DFT results

* InGa3Al2As6 in C2: HSE06 mean atomic volume 23.8 Å^3/atom
* CCs in Pnma: r2SCAN mean atomic volume 31.5 Å^3/atom
* C2SeSnTi4 in P-6m2: r2SCAN mean atomic volume 14.2 Å^3/atom
* In2OTi6 in Fm-3m: r2SCAN mean atomic volume 16.1 Å^3/atom
* As2O8Zn3 in P-1: r2SCAN mean atomic volume 12.2 Å^3/atom [measured: As2O8Zn3 (P21/c): volume 13.25 Å³/atom (diffraction)]
* MnNiGe in Cmcm: r2SCAN (remark: doubtful) mean atomic volume 13.1 Å^3/atom
* AgCuNi6Pb11Sn in Pm: SevenNet-0 (machine-learned potential) mean atomic volume 22.8 Å^3/atom
* Cs2Hg3S8Sn2 in P-1: HSE06 mean atomic volume 32.1 Å^3/atom
* CuSn2GaO4 in C2/m: SevenNet-l3i5 (machine-learned potential) mean atomic volume 15.1 Å^3/atom
* C3Nb2Ti2 in C2/m: r2SCAN mean atomic volume 12.0 Å^3/atom
* Y8C3N in R-3m: PBEsol mean atomic volume 21.7 Å^3/atom
* Sc2ZnAl2 in P4/mbm: PBEsol mean atomic volume 18.7 Å^3/atom
* CaSr5Zn6 in Cmmm: r2SCAN+SOC mean atomic volume 28.5 Å^3/atom
* ScBi2SbSe6 in Cm: rVV10 mean atomic volume 28.3 Å^3/atom
* Au8Mg2Pd in C2/m: PET-OMAD-S (machine-learned potential) mean atomic volume 16.6 Å^3/atom
* AgHfS4Sc in Imma: PET-OMat-S (machine-learned potential) mean atomic volume 22.1 Å^3/atom